{"formula": "ordered PbZr₀.₅Ti₀.₅O₃", "sg": "P4mm, #99", "case": "under uniaxial strain of +1.6% in the [100] direction", "xc": "PET-OMat-S (machine-learned potential)", "average volume per atom [A^3/atom]": 14.3}
{"formula": "VTiSi₂", "sg": "Cmmm, #65", "case": "at 4 GPa", "xc": "PBE", "computed VBM–CBM gap [eV]": 0.00}
{"formula": "In₂NSb", "sg": "R3m, #160", "xc": "PBEsol", "density of states within about 0.2 eV of the Fermi energy [states/eV per atom]": 0.349}
{"formula": "ordered W₀.₅Mo₀.₅S₁.₇₅Se₀.₂₅", "sg": "P3m1, #156", "case": "under biaxial strain of -1% in the (0001) plane", "xc": "SevenNet-l3i5+D3(BJ) (machine-learned potential)", "total energy per atom referenced to zero strain [meV atom⁻¹]": 3.014, "average in-plane stress (tensile positive) [GPa]": -2.784}
{"formula": "Sr2ScTaO6", "sg": "P4/mmm", "xc": "r²SCAN+rVV10", "computed E_g (direct) [eV]": 1.846}
{"formula": "ZrSn3S8", "sg": "R-3m", "xc": "MACE-MPA-0 (machine-learned potential)", "ΔH_f [eV atom⁻¹]": -0.65}
{"formula": "CrLiPO₄", "sg": "I-4, #82", "xc": "PET-OMat-S (machine-learned potential)", "remark": "without LO-TO splitting", "top zone-centre optical mode [cm⁻¹]": 961}
{"formula": "ordered Bi₂Se₀.₅S₂.₅", "sg": "P2₁/m, #11", "xc": "PBE0@PBE", "computed VBM–CBM gap [eV]": 2.28}
{"formula": "Cu2ZnHfSe4", "sg": "I-4", "case": "+1% uniaxial strain along [001]", "xc": "PBEsol", "hole eff. mass (directional harmonic avg.) [m_0]": 0.654, "total energy per atom referenced to zero strain [meV atom⁻¹]": 0.241, "σ_uniaxial (tensile > 0) [GPa]": 0.365}
{"formula": "ordered AlP₀.₃₇₅As₀.₆₂₅", "sg": "Pm, #6", "xc": "PET-OMat-S (machine-learned potential)", "remark": "without LO-TO splitting", "top zone-centre optical mode [cm⁻¹]": 429}
{"formula": "tetragonal NbKO₃", "xc": "PBE", "ΔH_f [eV atom⁻¹]": -2.56, "experimental value": "NbKO3 (orthorhombic perovskite, Amm2): formation enthalpy -1336 kJ/mol (powder, 298 K, oxide melt solution calorimetry with thermochemical cycle)"}
{"formula": "TaScBa₂O₆", "sg": "P4/mmm, #123", "xc": "TPSS", "remark": "doubtful", "effective mass of electrons [m_0]": 0.45}
{"formula": "NiPdSi₂", "sg": "Pmn2₁, #31", "case": "under biaxial strain of -2.4% in the (010) plane", "xc": "PBEsol", "average volume per atom [A^3/atom]": 13.0}
{"formula": "GeBiSbTe4", "sg": "R3m", "case": "-0.8% uniaxial strain along [1-100]", "xc": "rev-vdW-DF2", "total energy per atom referenced to zero strain [meV atom⁻¹]": 0.370, "σ_uniaxial (tensile > 0) [GPa]": -0.382}
{"formula": "GeSi2O6", "sg": "C222", "case": "+3% uniaxial strain along [001], other dimensions held", "xc": "rigid-ion Morse (force field)", "total energy per atom referenced to zero strain [meV atom⁻¹]": 7.397, "σ_uniaxial (tensile > 0) [GPa]": 5.277}
{"formula": "demicheleite-(Br) (BiSBr)", "case": "under uniaxial strain of +1.2% in the [010] direction", "xc": "HSE06@PBE", "computed VBM–CBM gap [eV]": 2.58, "experimental value": "unstrained BiSBr (Pnma): optical gap 1.96 eV (optical absorption)"}